DFT results

| Compound | Symmetry | Functional | Volume [Å3/atom] | experiment |
|---|---|---|---|---|
| Sc2O3 | R-3c | r²SCAN+rVV10 | 11.7 | Sc2O3 (Ia-3): volume = 11.96 Å³/atom (diffraction) |
| B2 ScAg | - | PET-OMat-S (machine-learned potential) | 20.3 | volume = 19.86 Å³/atom (diffraction) |
| CsRbSnIBr5 | Imm2 | DFT (PBEsol) | 35.9 | - |
| Sn2AsBr | Pmn2_1 | rev-vdW-DF2 | 29.3 | - |
| Sc3InGa4N8 | P1 | PET-MAD-S 1.6 (machine-learned potential) | 13.0 | - |
| Au2In3Sn | R3m | DFT (PBEsol) | 23.7 | - |
| Li4AgCl5 | I4/mmm | PET-MAD-S 1.6 (machine-learned potential) | 18.3 | - |
| Cd2ZnTe3 | P3m1 | SevenNet-l3i5+D3(BJ) (machine-learned potential) | 32.5 | - |